Computed values

HSEsol+SOC run on Ta-Ir-Co compound TaIr2Co (Ama2, orthorhombic) finished: electronic DOS in a window of about ±0.2 eV centered on the Fermi energy = 0.349 states/eV per atom
r²SCAN run on Sc-Hf-Nb-Ir compound Sc3Hf2NbIr6 (Cmmm, orthorhombic) finished: density ρ = 14.32 g/cm^3, mean nearest-neighbour distance = 2.786 Å, a = 4.359 Å, b lattice parameter = 13.08 Å, lattice constant c = 7.071 Å, mean distance between the niobium site and the 14 closest atoms = 2.972 Å
HSE06 run on chromium zinc selenide (CrZn3Se4) (P-43m, cubic), spins alternating (111) planes finished: computed energy band gap = 0.00 eV
HSE06 run on cesium potassium lithium antimonide (CsKLiSb) (P21/m, monoclinic), on the lattice of CsRbLiSb finished: computed energy band gap = 1.50 eV
SCAN run on AlB2-type TiB2 finished: formation energy from the elements = -1.09 eV per atom [measured: formation enthalpy = -323.84 kJ/mol (AlB2 type, 298 K)]
MACE-MPA-0 (machine-learned potential) run on Mg-Pt-Ga compound MgPtGa (I4mm, tetragonal) finished: cell volume per atom = 16.3 Å^3/atom
PET-OMat-S (machine-learned potential) run on Mn-Pt-Pd compound Mn3PtPd2 (P4/mmm, tetragonal) (remark: not the ground state; without LO-TO splitting) finished: maximum zone-center phonon frequency (no LO-TO splitting) = 227 cm^-1
GGA-PBEsol run on V-Fe-Pd-Ni compound VFePdNi (P2/m, monoclinic), on the lattice of MnFePdNi finished: K_0 = 185 GPa
SevenNet-l3i5 (machine-learned potential) run on Mg2Y3Sn (P-3m1) finished: cell volume per atom = 26.8 Å^3/atom
rVV10 run on C14H10In2Cl4O4 (P-1, triclinic) (remark: doubtful: it relaxed to a cell whose proportions differ from the given one's by over 8%) finished: formation energy from the elements = -0.52 eV per atom
vdW-DF-cx run on WNbSeTe3 (P3m1, trigonal) finished: cell volume per atom = 24.5 Å^3/atom
GGA-PBEsol run on Np-Co compound NpCo2 (Fd-3m, cubic), +0.75% biaxial strain in the (001) plane (remark: doubtful) finished: spin polarisation in the vicinity of the Fermi level = 59.38 %
PET-OMat-S (machine-learned potential) run on LaMnSbO6 (P312, trigonal) finished: lowest ω_opt(Γ) (< 0 if imaginary) = 116.0 cm^-1
GGA-PBEsol run on Cd2SnSSe2 (P-3m1, trigonal) finished: formation energy from the elements = -0.47 eV per atom
HSE06+D3 run on C6H6N4O2 (P-1, triclinic), +3% biaxial strain in the (001) plane finished: cell volume per atom = 9.5 Å^3/atom [measured: unstrained C6H6N4O2 (P-1): volume = 9.31 Å³/atom (153 K, diffraction)]
HSE06 run on HgCd3S3Te (P3m1) (remark: doubtful: it includes the strain energy of another functional's geometry) finished: formation energy from the elements = -0.53 eV per atom